Calculated properties

MACE-MPA-0 (machine-learned potential) predicts that MoN (molybdenum mononitride) (space group P63/mmc, No. 194) (under biaxial strain of +2% in the (0001) plane) has an atomic volume of 10.2 Å³/atom. In experiments on unstrained MoN (P63mc), the volume is 10.01 Å³/atom (diffraction). DFT (PBE) predicts that PtAu (space group Pm-3m, No. 221) has a density of electronic states g(E) within roughly 0.2 eV on either side of the Fermi level of 0.759 states/eV per atom, an average electron speed at the Fermi level of 4.251 10⁵ m/s, a VRH shear modulus G of 29.07 GPa, a modulus of elasticity (Hill average) of 82.89 GPa, a ΔE (vs. P-6m2 phase) of 73.61 meV per atom and a Poisson's ratio (Voigt–Reuss–Hill average) of 0.426. DFT (PBE) gives GdFeO3-type bismuth nickelate (under biaxial strain of +1% in the (001) plane) a density of electronic states g(E) within roughly 0.4 eV on either side of the Fermi level of 0.465 states/eV per atom. DFT (PBEsol) predicts that Mg2TiSiO6 (space group Cm) (on the lattice of Mg2SiGeO6) (remark: doubtful) has an electron band mass of 1.73 m₀.